Q: What does LDA give for PdFeTe2 (P-3m1) (remark: doubtful: it includes the strain energy of another functional's geometry)?
A: The formation energy is 0.00 eV per atom.

Task: estimate the HSE06 result for Ga2AlN2P (Imm2).
Answer: formation energy -0.55 eV per atom

Task: estimate the PET-MAD-S 1.6 (machine-learned potential) result for ScRhPtZn (F-43m).
Answer: formation energy -0.95 eV per atom

Task: estimate the PBEsol result for BeZnSi2As4 (I-4).
Answer: formation energy -0.17 eV per atom

Q: What does SevenNet-l3i5 (machine-learned potential) give for MgIn3Sn2 (Cmmm) (remark: doubtful: it relaxed to a cell whose proportions differ from the given one's by over 8%)?
A: The formation energy is -0.01 eV per atom.

Task: estimate the r2SCAN result for Ir4As4TeSe3 (R3).
Answer: formation energy -0.58 eV per atom

Task: estimate the PET-OMat-S (machine-learned potential) result for C49 TiSi2 (Cmcm).
Answer: formation energy -0.56 eV per atom
In experiments on TiSi2 (Fddd), the formation enthalpy is -171 kJ/mol (solute-solvent drop calorimetry).

Task: estimate the vdW-DF2 result for ScPS4 (P-1).
Answer: formation energy -1.06 eV per atom